DFT results

We ran PBEsol on Nb4Fe2NiPtSn4 in I-4 and found that its heat of formation is -0.37 eV atom⁻¹.

When Nb3VO10 in Pm is calculated with PBEsol, the heat of formation is -2.64 eV atom⁻¹.

We ran PBEsol on MgZn2S3 in C222_1 and found that its heat of formation is -1.00 eV atom⁻¹.

We ran MACE-MPA-0 (machine-learned potential) on Au7Cu2 in C2/m and found that its heat of formation is -0.01 eV atom⁻¹.

We ran PET-OMat-S (machine-learned potential) on In4Al3N2As5 in R3m and found that its heat of formation is -0.14 eV atom⁻¹.

When LiAl2IO6 in R3 is calculated with BEEF-vdW (remark: doubtful: it includes the strain energy of another functional's geometry), the heat of formation is -1.91 eV atom⁻¹.

We ran r2SCAN on NiAg2Cu5 in Pmmm and found that its heat of formation is 0.14 eV atom⁻¹.

We ran r2SCAN on SrSc2HfO6 in P-6m2 and found that its heat of formation is -3.18 eV atom⁻¹.

We ran LDA on Ca2Ga6SiGe in Amm2 and found that its heat of formation is -0.35 eV atom⁻¹.

When HfW2Se8 in P-3m1 is calculated with r²SCAN+D3(BJ), the heat of formation is -0.33 eV atom⁻¹.

We ran PBEsol on Ti7Sn4 in R-3m and found that its heat of formation is -0.39 eV atom⁻¹.

When Ta4Rh in I4/m is calculated with PET-OMat-S (machine-learned potential), the heat of formation is -0.22 eV atom⁻¹.

When auric iodide in P2_1/c is calculated with MACE-MPA-0 (machine-learned potential) (remark: doubtful: it includes the strain energy of another functional's geometry), the heat of formation is -0.22 eV atom⁻¹.

We ran rev-vdW-DF2 on NbSn3Se6Te2 in P3m1 and found that its heat of formation is -0.25 eV atom⁻¹.

When selenious anhydride in P4_2/mnm is calculated with PBEsol+D3(BJ) (remark: doubtful: it includes the strain energy of another functional's geometry), the heat of formation is -0.45 eV atom⁻¹. When SeO2 (P42/mbc) is measured, the formation enthalpy is -225.4 kJ/mol (298 K).

We ran PET-OMat-S (machine-learned potential) on Ni7AlGe2 in I4/mmm and found that its heat of formation is -0.27 eV atom⁻¹.

When MgCd3Se3Te in Pmm2 is calculated with PBEsol, the heat of formation is -0.57 eV atom⁻¹.

When PbHgZn2Te4 in P3m1 is calculated with PET-MAD-S 1.6 (machine-learned potential), the heat of formation is -0.38 eV atom⁻¹.

We ran PBEsol+D3(BJ) on kesterite Cu2ZnSnSe4 in I-4 and found that its heat of formation is -0.21 eV atom⁻¹. In the lab, it shows a formation enthalpy of -392 kJ/mol (calorimetry of direct synthesis from the elements).

When Cd3Dy in Fm-3m is calculated with MACE-MPA-0 (machine-learned potential) (remark: not the ground state), the heat of formation is -0.27 eV atom⁻¹.

When ZrCu2Si in P6_3/mmc is calculated with LDA (remark: doubtful: it includes the strain energy of another functional's geometry), the heat of formation is -0.41 eV atom⁻¹.

When PdPtSn2S6 in Cm is calculated with BEEF-vdW (remark: doubtful: it includes the strain energy of another functional's geometry), the heat of formation is -0.37 eV atom⁻¹.

When Ti4Mo in R-3m is calculated with PET-OMat-S (machine-learned potential), the heat of formation is -0.03 eV atom⁻¹.

When Co3FeNi2 in P3m1 is calculated with PBEsol, the heat of formation is 0.03 eV atom⁻¹.